Calculated properties

Task: estimate the r2SCAN+rVV10 result for a 2D slab of PtTeCl2 (P-1, #2) (1 layer).
Answer: electron affinity χ 5.4 eV

Q: What does DFT-r2SCAN give for the (110) surface of Cs2KRhCl6 (Fm-3m, #225) (14.9 Å film)?
A: The electron affinity χ is 4.0 eV.

Task: estimate the DFT-HSE06 result for the (100) surface of In2Al3P2As3 (C2) (18.2 Å film).
Answer: electron affinity χ 3.2 eV

Q: What does DFT-r2SCAN give for the (11-20) surface of CaTlSbCl6 (P312, #149) (10.5 Å film)?
A: The electron affinity χ is 3.6 eV.

Q: What does rev-vdW-DF2 give for the (11-20) surface of YSeF (P6_3/mmc, #194) (3.9 Å film)?
A: The electron affinity χ is 5.2 eV.

Task: estimate the SCAN+rVV10 result for the (001) surface of NaMoF6 (Fm-3m, #225) (4.2 Å film).
Answer: electron affinity χ 5.3 eV

Q: What does HSEsol give for a (110) film of FrTlCl3 (about 8 Å thick)?
A: The electron affinity χ is 4.3 eV.

Q: What does HSE12 give for the (101) surface of alpha-CuAlBr4 (P-42c, #112) (10.0 Å film)?
A: The electron affinity χ is 2.6 eV.

Task: estimate the SCAN+rVV10 result for the (010) surface of Ag2TlAsS4 (I222, #23) (6.8 Å film).
Answer: electron affinity χ 3.9 eV

Q: What does N12-SX give for the (010) surface of SnSi3 (Imm2) (19.8 Å film, hydrogen-capped)?
A: The electron affinity χ is 3.5 eV.

Q: What does DFT-r2SCAN give for the (110) surface of MgCdTe2 (Pmc2_1, #26) (7.9 Å film)?
A: The electron affinity χ is 3.4 eV.

Q: What does HSE06+D3 give for a 2D slab of WSTe (R3m, #160) (4 layers) (remark: doubtful)?
A: The electron affinity χ is 3.0 eV.

Q: What does HISS give for the (101) surface of MnFe2F8 (I-42m, #121) (4.3 Å film) (remark: not the ground state; doubtful: this k-mesh is coarse for a metal)?
A: The electron affinity χ is 5.7 eV.

Q: What does DFT-PBEsol give for the (100) surface of Ga5P4As (I-4m2, #119) (5.8 Å film)?
A: The electron affinity χ is 5.1 eV.

Q: What does DFT-HSE06 give for the (001) surface of CsI4 (P21/c) (5.1 Å film)?
A: The electron affinity χ is 3.5 eV.

Q: What does DFT (LDA) give for the (100) surface of YInSe3 (P21/m) (13.9 Å film)?
A: The electron affinity χ is 4.3 eV.

Q: What does DFT-r2SCAN give for the (010) surface of Ba3NF3 (P21/m) (10.0 Å film)?
A: The electron affinity χ is 0.9 eV.

Q: What does DFT-r2SCAN give for the (100) surface of RbSrSb (P4/nmm, #129) (14.0 Å film)?
A: The electron affinity χ is 2.2 eV.

Task: estimate the DFT-HSE06 result for the (11-20) surface of NaHS (R3m, #160) (6.6 Å film).
Answer: electron affinity χ 1.9 eV

Task: estimate the TM result for a 2D slab of InGeTe3.
Answer: electron affinity χ 4.2 eV

Task: estimate the r2SCAN+D3(BJ) result for a 2D slab of ZrSe2I2 (C2/m, #12) (3 layers).
Answer: electron affinity χ 4.5 eV

Q: What does r2SCAN+rVV10 give for the (111) surface of Rb2ZrBr6 (Fm-3m, #225) (6.1 Å film)?
A: The electron affinity χ is 3.4 eV.

Task: estimate the DFT-PBEsol result for the (11-20) surface of Na2ZrTeO6 (R-3, #148) (8.3 Å film).
Answer: electron affinity χ 4.6 eV

Q: What does HISS+SOC give for the (100) surface of Ba2Cu2Cd2S5 (C2/m, #12) (19.9 Å film)?
A: The electron affinity χ is 2.0 eV.

Task: estimate the PBEsol+D4 result for a 2D slab of AuInTe2 (Pccm, #49) (2 layers).
Answer: electron affinity χ 4.4 eV

Task: estimate the DFT-r2SCAN result for the (100) surface of AgZn2GaS4 (I-42m, #121) (11.0 Å film).
Answer: electron affinity χ 4.6 eV

Task: estimate the DFT-HSE06 result for the (11-20) surface of Ge2SeTe (R3m, #160) (4.1 Å film).
Answer: electron affinity χ 3.9 eV

Task: estimate the r2SCAN+D3(BJ) result for a 2D slab of Sb4Se3Te3 (Cm, #8) (2 layers) (remark: doubtful).
Answer: electron affinity χ 4.7 eV

Q: What does HISS give for the (11-20) surface of Pb2STe (R3m, #160) (10.6 Å film)?
A: The electron affinity χ is 3.2 eV.

Q: What does rMS-RPBEl give for the (010) surface of Ca2MgS3 (Immm, #71) (13.8 Å film)?
A: The electron affinity χ is 1.7 eV.

Experiment gives SrTe (Fm-3m) an electron affinity of 2.4 eV (temperature dependence of conductivity and thermionic emission).
Q: What does PBEsol+D3(BJ) give for the (10-10) surface of SrTe (P63/mmc) (15.9 Å film)?
A: The electron affinity χ is 3.4 eV.

Task: estimate the DFT-r2SCAN result for the (100) surface of Cs2RuO2Cl4 (I4/mmm, #139) (7.2 Å film).
Answer: electron affinity χ 5.0 eV